DFT-HSE06 run on RbHgGaF6 (P312) (remark: without LO-TO splitting) finished: ω_max(Γ) = 510 cm-1
PET-OMAD-S (machine-learned potential) run on InBNP (#160), pressure: 5 GPa (remark: without LO-TO splitting) finished: ω_max(Γ) = 951 cm-1
DFT-PBEsol run on Ca2SrNP (#123) (remark: without LO-TO splitting) finished: ω_max(Γ) = 348 cm-1
MACE-MPA-0+D3(BJ) (machine-learned potential) run on CdLiCsTe2 (#119) (remark: without LO-TO splitting) finished: ω_max(Γ) = 284 cm-1
DFT-PBEsol run on VHfTa2N4 (#99) (remark: without LO-TO splitting) finished: ω_max(Γ) = 684 cm-1
DFT-PBEsol run on Hg2Mg2Se3Te (#160), +2% (11-20) biaxial strain, out-of-plane dimension fixed (remark: without LO-TO splitting) finished: ω_max(Γ) = 286 cm-1
vdW-DF3-opt2 run on BaSr2BN3 (#123) (remark: without LO-TO splitting) finished: ω_max(Γ) = 1639 cm-1
DFT-HSE06 run on Na2RbCs3As2 (#156), keeping the Cs3RbNa2P2 lattice (remark: doubtful: it relaxed to a cell whose proportions differ from the given one's by over 8%; without LO-TO splitting) finished: ω_max(Γ) = 180 cm-1
DFT (LDA) run on SnO (#31), (001) in-plane biaxial strain of +1% (remark: doubtful: it relaxed to a cell whose proportions differ from the given one's by over 8%; without LO-TO splitting) finished: ω_max(Γ) = 482 cm-1
DFT-HSE06 run on AuLa2 (#225) (remark: without LO-TO splitting) finished: ω_max(Γ) = 84 cm-1
DFT-HSE06 run on GaPdSrBa (#160) (remark: without LO-TO splitting) finished: ω_max(Γ) = 163 cm-1
DFT-PBEsol run on Ca2SrAs2 (#164), (0001) in-plane biaxial strain of -2.4% (remark: without LO-TO splitting) finished: ω_max(Γ) = 229 cm-1
PET-OMat-S (machine-learned potential) run on GaMnInF6 (#149), +3% (0001) biaxial strain, out-of-plane dimension fixed (remark: without LO-TO splitting) finished: ω_max(Γ) = 456 cm-1
DFT-r2SCAN run on NiAg3In2 (P-3m1) (remark: without LO-TO splitting) finished: ω_max(Γ) = 158 cm-1
MACE-MPA-0+D3(BJ) (machine-learned potential) run on GaScY2N4 (#47) (remark: without LO-TO splitting) finished: ω_max(Γ) = 620 cm-1
DFT-PBEsol run on PdRuYSi2 (#119) (remark: without LO-TO splitting) finished: ω_max(Γ) = 452 cm-1
DFT-r2SCAN run on wolframite-type MgWO4 (P2/c) (remark: without LO-TO splitting) finished: ω_max(Γ) = 921 cm-1; vs measured: highest zone-centre phonon = 916.8 cm⁻¹ (wolframite, single crystal, Raman scattering)
DFT-HSE06 run on Ag5Cu (P-3m1) (remark: without LO-TO splitting) finished: ω_max(Γ) = 180 cm-1
DFT-PBEsol run on Ti2HfSiO8 (#35), pressure: 4.5 GPa (remark: without LO-TO splitting) finished: ω_max(Γ) = 847 cm-1
DFT (LDA) run on D022 Al3V (remark: without LO-TO splitting) finished: ω_max(Γ) = 404 cm-1
DFT-r2SCAN run on Pt3IrSi8 (#221) (remark: without LO-TO splitting) finished: ω_max(Γ) = 426 cm-1
rVV10 run on InBiSb2Te6 (#8) (remark: without LO-TO splitting) finished: ω_max(Γ) = 149 cm-1
DFT-r2SCAN run on MgKPCl6 (#149) (remark: without LO-TO splitting) finished: ω_max(Γ) = 366 cm-1
DFT-PBEsol run on Zn2PSe4 (I-42m) (remark: without LO-TO splitting) finished: ω_max(Γ) = 296 cm-1
DFT-PBEsol run on CoMn (#65) (remark: not the ground state; doubtful; without LO-TO splitting) finished: ω_max(Γ) = 278 cm-1
DFT-r2SCAN run on BiAgSrBa (#216), (111) in-plane biaxial strain of +3% (remark: without LO-TO splitting) finished: ω_max(Γ) = 100 cm-1
PET-OMat-S (machine-learned potential) run on PtNb4 (#69), keeping the Nb4Ni lattice (remark: without LO-TO splitting) finished: ω_max(Γ) = 236 cm-1
rVV10 run on AuSbS3 (#36) (remark: without LO-TO splitting) finished: ω_max(Γ) = 337 cm-1
DFT-HSE06 run on Ba3Sb2O8 (#166), (0001) in-plane biaxial strain of +1.2% (remark: without LO-TO splitting) finished: ω_max(Γ) = 793 cm-1
DFT-PBEsol run on Zn2CdBe2S5 (#160), +3% (11-20) biaxial strain, out-of-plane dimension fixed (remark: without LO-TO splitting) finished: ω_max(Γ) = 585 cm-1
DFT-PBEsol run on NbVW2 (F-43m) (remark: without LO-TO splitting) finished: ω_max(Γ) = 276 cm-1
PET-OMAD-S (machine-learned potential) run on alpha-quartz SiO2, +4.5% shear, axes [1-100] and [0001] (remark: without LO-TO splitting) finished: ω_max(Γ) = 1140 cm-1; vs measured: unstrained SiO2 (P3221): highest zone-centre phonon = 1157 cm⁻¹ (1.5 K, infrared reflectivity fit)